K4CdAs2 (R-3m): theory against experiment

Lattice constant c. Calculations give 27.95 Å with HSE06, 27.64 Å with GGA-PBEsol and 27.85 Å with r²SCAN. In the lab it is 27.724 Å (diffraction).

Volume. Calculations give 37.59 Å³/atom with r2SCAN+rVV10, 38.4 Å³/atom with PET-MAD-S 1.6 (machine-learned potential), 38.84 Å³/atom with PBE+D3, 38.88 Å³/atom with HISS, 37.51 Å³/atom with GGA-PBEsol, 37.24 Å³/atom with vdW-DF3-opt2, 37.65 Å³/atom with WC, 39.05 Å³/atom with HSE06, 35.99 Å³/atom with HSE06+D3, 39.48 Å³/atom with GGA-PBE, 36.01 Å³/atom with BLYP+D3(BJ), 37.34 Å³/atom with PET-MAD-S 1.6+D3(BJ) (machine-learned potential), 35.16 Å³/atom with LDA and 38.44 Å³/atom with r²SCAN. Measurements give 38.42 Å³/atom (diffraction).

Lattice constant a. Calculations give 5.786 Å with r²SCAN, 5.821 Å with HSE06 and 5.737 Å with GGA-PBEsol. Experiment gives 5.797 Å (diffraction).